orthorhombic AgAuSe6Sr2Y2 (#38) by r2SCAN-L -> average electron effective mass 0.88 mₑ
antiperovskite Mn4N by r²SCAN -> a-axis length 3.984 angstrom, volumetric mass density 6.139 g/cc, average distance from each atom to its closest neighbor 2.157 angstrom, d_min(Mn–first shell) 1.992 angstrom, distance from Mn to its farthest first-shell neighbor 2.817 angstrom; vs experiment: a = 3.872 Å (295 K), density 6.789 g/cm³ (X-ray density)
rhombohedral MgSe2Sr (#160) by PBEsol -> orientationally averaged effective hole mass (harmonic average) 0.339 mₑ, G_VRH 29.12 GPa, Young's modulus E in the Hill approximation 73.78 GPa, single-crystal elastic constant C11 86.50 GPa, single-crystal elastic constant C12 37.95 GPa
rhombohedral BIn4NP4 (#160), same cell size and shape as Ga4BNP4 by PET-OMAD-S (machine-learned potential) -> softest optical mode frequency at q = 0 (negative if unstable) -55.40 1/cm
tetragonal BaBiCaF (#129) by AK13 (remark: doubtful) -> orientationally averaged effective hole mass (harmonic average) 1.440 mₑ
orthorhombic CaCo4Ge4Yb (#65) by HSE06 -> cell volume per atom 15.8 A^3/atom
monoclinic Ag2CaSSiTe3 (#8) by PBEsol -> average electron effective mass 0.18 mₑ
β-Sn, +2% biaxial strain parallel to (110) by r²SCAN -> strain perpendicular to the (110) plane -1.165 %
1T-Se2Ta, ε_[11-20] = -0.8%, uniaxial by HSE06+D3(BJ) -> softest optical mode frequency at q = 0 (negative if unstable) 165.6 1/cm
NiPd2Sn (P4/mmm) by r²SCAN -> cell volume per atom 15.0 A^3/atom
cubic AuBa2P (#225), +0.75% biaxial strain parallel to (111) by PBEsol (remark: without LO-TO splitting) -> highest optical phonon frequency at Γ 150 1/cm
tetragonal Ba2Lu2O5 (#123), -3% biaxial strain parallel to (001) by DSH+SOC -> calculated band gap 4.70 eV